r2SCAN meta-GGA predicts that Si3C in P3m1, no. 156 (external pressure of 5 GPa) has a volume of 14.1 Å³ per atom. DFT-LDA predicts that CdCoNiPb in F-43m, no. 216 (remark: doubtful) has a volume of 14.7 Å³ per atom. GGA-PBEsol gives ordered Cd0.5Hg0.5S in R3m, no. 160 (external pressure of 1.5 GPa) a volume of 24.5 Å³ per atom. r2SCAN meta-GGA gives CaZnSbH in R-3m, no. 166 a volume of 21.0 Å³ per atom. DFT-LDA gives PbB2HfO6 in R-3, no. 148 a volume of 11.7 Å³ per atom. rev-vdW-DF2 gives CuC2NH2Br in P-1, no. 2 (-1.2% biaxial strain parallel to (010)) a volume of 13.6 Å³ per atom. In the lab, unstrained CuC2NH2Br (P-1) shows a volume of 13.89 Å³/atom (120 K, diffraction). Tersoff (force field) predicts that SiC in Imm2, no. 44 (+0.75% biaxial strain parallel to (010)) (remark: doubtful: it relaxed to a cell whose proportions differ from the given one's by over 8%) has a volume of 10.4 Å³ per atom. Experiment gives unstrained SiC (R3m) a volume of 10.33 Å³/atom (diffraction). WC predicts that ordered Rb0.5K0.5Se0.5S0.5 in P3m1, no. 156 has a volume of 33.7 Å³ per atom. DFT-LDA gives MgBeSi2P4 in I-4, no. 82 a volume of 18.2 Å³ per atom. DFT-LDA predicts that SrCu2In2 in I4/mmm, no. 139 has a volume of 20.7 Å³ per atom. PET-MAD-S 1.6+D3(BJ) (machine-learned potential) gives Ra3SrO4 in Cmmm, no. 65 a volume of 21.6 Å³ per atom. PET-OMAD-S (machine-learned potential) gives YTlTeS in C2/m a volume of 28.5 Å³ per atom. PET-OMAD-S (machine-learned potential) gives NaRb2TlF6 in R-3, no. 148 (-1.5% biaxial strain parallel to (0001)) a volume of 17.0 Å³ per atom. vdW-DF2 gives CuGe2P3 in Imm2, no. 44 a volume of 21.6 Å³ per atom. GGA-PBEsol predicts that hexagonal ZnTe in P6_3mc, no. 186 (uniaxial strain ε = -1.5% along [11-20]) has a volume of 27.8 Å³ per atom. Experiment gives unstrained ZnTe (P63mc) a volume of 27.59 Å³/atom (diffraction). r²SCAN+SOC gives Ti5Si in Cmmm, no. 65 a volume of 16.1 Å³ per atom.